DFT results

DFT (r2SCAN) predicts that SrNiSi (No. 194) has a volume per atom of 21.5 Å3/atom. DFT (PBE) predicts that Ca2NiN2 (I4/mmm) has a crystallographic density Dx of 3.57 g cm⁻³, a signed distance to the hull of all other phases (positive above) of 9 meV/atom and an atomisation energy per atom of 4.49 eV atom⁻¹. DFT (r2SCAN) gives La12Mn2Ag3Zn2 (No. 71) a computed electronic band gap of 0.00 eV. DFT (r2SCAN) gives KLu(SO4)2 (No. 148) an enthalpy of formation of -2.23 eV atom⁻¹. DFT (r2SCAN) gives Mn2RuP2 (No. 115) an enthalpy of formation of -0.54 eV atom⁻¹. Experiment gives Sr2VO4 (I4/mmm) a band gap of 0.2 eV (film, optical conductivity). hybrid DFT (HSE06) gives alpha-Sr2VO4 (No. 139) a computed Eg (direct) of 2.62 eV and a crystallographic density Dx of 5.20 g cm⁻³. DFT (r2SCAN) gives EuRhPd (No. 91) a crystallographic density Dx of 10.65 g cm⁻³, a signed distance to the hull of all other phases (positive above) of 8 meV/atom, an atomisation energy per atom of 4.53 eV atom⁻¹ and a density of states at the Fermi level of 1.18 per eV per atom. r2SCAN+D4 gives PCl3 (P63) a net spin moment of 0.00 μB per atom. DFT (r2SCAN) predicts that MnHfN2 (No. 123) has a net spin moment of 1.05 μB per atom. DD-RSH-CAM predicts that K3BP2 (No. 15) has a computed electronic band gap of 3.23 eV. r2SCAN+D4 predicts that WAsOF7 (P1) has a crystallographic density Dx of 4.59 g cm⁻³. DFT (PBE) gives Sr(OCN)2 (No. 43) a crystallographic density Dx of 2.65 g cm⁻³, a signed distance to the hull of all other phases (positive above) of 108 meV/atom and an atomisation energy per atom of 6.02 eV atom⁻¹.